- AlZnScO₄ (R3m), Sn_Al center, site fraction 1/4: DFT-PBE (remark: doubtful: it includes the strain energy of another functional's geometry) ΔE_sub 5.94 eV
- β-copper pyrophosphate (C2/m), (110) surface, film thickness 15.6 Å: DFT-PBE (remark: doubtful) surface energy 0.32 J/m2
- MgZn3O4 (Cm): PBE0@PBE calculated VBM–CBM gap 3.75 eV [measured: Mg0.25Zn0.75O (alloy, wurtzite, P63mc): band gap 3.8 eV (film, 300 K, optical absorption)]
- Ga2TeSe (P3m1), sheet, 3 layers: PBE+D3(BJ) average nearest-neighbor distance 2.512 Å, thickness t measured between outermost atomic centres 21.06 Å, average spacing between neighboring layers 8.085 Å
- TiWSi4 (Amm2): PET-OMAD-S (machine-learned potential) mean atomic volume 13.8 Å3/atom
- W₃O₈ (Cmmm): DFT-PBE calculated VBM–CBM gap 0.00 eV
- 1T-chromium ditelluride, two-dimensional (2D) nanosheet, layer count 1: rev-vdW-DF2 work function 5.28 eV
- WSSe (R3m), two-dimensional (2D) nanosheet, 3 layers thick: DFT-PBE (remark: doubtful) E_vac − E_CBM 5.44 eV
- epsilon-gallium selenide, two-dimensional (2D) nanosheet, layer count 1: HSE06@PBE calculated direct band gap 2.950 eV [measured: bulk GaSe (2H epsilon layered hexagonal, P-6m2): smallest direct gap 2.02 eV (300 K, optical absorption)]
- MgFeF4 (Cmmm), neutral Mg vacancy, 24-atom cell: DFT-PBE M_tot per cell 18 μB, maximum site-projected spin moment 3.985 μB
- CuZnS4 (P21/c), (001) surface, 11.9 Å film: DFT-PBEsol D(E) averaged from about 0.2 eV below to about 0.2 eV above E_F 0.381 states/eV per atom
- Fe₂RbAs₂ (I4/mmm): DFT-PBEsol magnetic moment per atom 0.28 μB/atom
- Sc₂Y₂Si₃ (P6̄m2): DFT-PBEsol mean atomic volume 24.6 Å3/atom
- CoAg, (11-20) film, about 8 Å thick ({110} on the underlying cubic axes), with Rh for the outermost Ag: DFT (LDA) work function 4.84 eV
- Pd₂Pt₂GeSi₃ (Pm): WC D(E) averaged from about 0.4 eV below to about 0.4 eV above E_F 0.263 states/eV per atom
- Ga₄TeSe₃ (P2/m): r2SCAN+D3(BJ) (remark: doubtful) electron band mass 0.21 mₑ
- LuYO₃ (P3̄m1), (112̄0) surface, film thickness 7.2 Å: DFT-PBE IP 4.43 eV
- Sb2Se3 (Pnma): PBE+D3(BJ) directionally averaged hole effective mass (harmonic mean) 0.423 mₑ
- InAuAg₃Y (R3m): DFT-PBEsol calculated VBM–CBM gap 0.00 eV
- ZrHfSe₄ (C2/m), two-dimensional (2D) nanosheet, layer count 1: rev-vdW-DF2 calculated VBM–CBM gap 0.41 eV
- AlAg (P3̄m1), (101̄0) surface, film thickness 10.3 Å: WC calculated VBM–CBM gap 0.00 eV
- LiNaSiH₆ (F4̄3m), (110) surface, film thickness 5.0 Å: DFT-r2SCAN calculated direct band gap 2.879 eV
- CdZn5O6 (R3): HSE06@PBE calculated VBM–CBM gap 2.17 eV
- PdNa₂C₂ (P3̄m1), v_C⁰ center, cell size N_atoms = 30: DFT-PBE M_tot per cell 2 μB, maximum site-projected spin moment 0.923 μB